DFT results

| crystal | space group | system | method | volume [Å³/atom] | observed |
|---|---|---|---|---|---|
| 1T-SnSe₂ | P3̄m1, no. 164 | ε_biax = -1.2% in the (0001) plane | revPBE+D3(BJ) | 24.4 | unstrained SnSe2 (P-3m1): volume = 25.74 Å³/atom (diffraction) |
| AgNaO | I4/mmm, no. 139 | -2% uniaxial deformation along [001] | PET-MAD-S 1.6 (machine-learned potential) | 16.7 | unstrained AgNaO (I4/mmm): volume = 17.43 Å³/atom (diffraction) |
| PtIrMo₄Nb₂ | Pm, no. 6 | +1.6% uniaxial deformation along [010] | r2SCAN | 16.1 | - |
| MoW₂GeSi₅ | Cm, no. 8 | -3% uniaxial deformation along [001] | optB88-vdW | 13.9 | - |
| rock-salt ErSb | Fm-3m | - | PBEsol | 28.8 | volume = 28.46 Å³/atom (diffraction) |
| AlScIn₂O₆ | Cm, no. 8 | -2% uniaxial deformation along [100] | PBE | 12.2 | - |
| ordered Hf₀.₅Zr₀.₅GeSe₄ | Pmm2, no. 25 | under 7.5 GPa | PET-MAD-S 1.6 (machine-learned potential) | 21.8 | - |
| Sn2S3Te | Ima2 | - | PBE | 26.7 | - |
| NbZrSr₂O₆ | P4/mmm, no. 123 | under 1.5 GPa | SevenNet-l3i5 (machine-learned potential) | 14.1 | - |
| TiSiC2 | P63mc | - | PBEsol | 11.6 | - |
| Mo₂WNbSe₈ | P3m1, no. 156 | under 6 GPa | PBE+D3(BJ) | 18.4 | - |
| ordered Ge₀.₂₅Si₀.₇₅ | Imm2, no. 44 | ε_biax = +1.5% in the (010) plane | Tersoff (force field) | 21.1 | - |
| Co₁₂Hf₂P₇ | P6̄, no. 174 | FM spin arrangement | PBEsol | 11.1 | - |
| MgPbS₂ | R3m, no. 160 | under 6 GPa | LDA | 24.5 | - |
| Ta₃Si₃C₅ | Cm, no. 8 | - | PBEsol | 10.5 | - |
| VZrP | Pnma, no. 62 | - | PBE | 15.4 | volume = 15.39 Å³/atom (diffraction) |
| Ge₂Bi₂STe₄ | Cm, no. 8 | - | PBEsol | 30.4 | - |
| ordered CoSi₀.₅Ge₀.₅ | Pmc2₁, no. 26 | +1.6% uniaxial deformation along [100] | PET-OMat-S (machine-learned potential) | 12.6 | - |
| ZrTiO4 | Cmmm | - | PBEsol | 11.5 | - |
| ordered Cd₀.₅Zn₀.₅O | Pmc2₁, no. 26 | +1% uniaxial deformation along [100] | PET-OMat-S (machine-learned potential) | 14.6 | - |
| NiCo₂Rh | P4/mmm, no. 123 | - | PET-OMat-S (machine-learned potential) | 11.8 | - |
| ScGe₂SbTe₅ | P3m1, no. 156 | +0.8% uniaxial deformation along [11̄00] | LDA | 28.1 | - |
| Sn2GeSi2 | Imm2 | - | PET-OMAD-S (machine-learned potential) | 25.8 | - |
| Cs2Te | P63/mmc | - | LDA | 42.8 | - |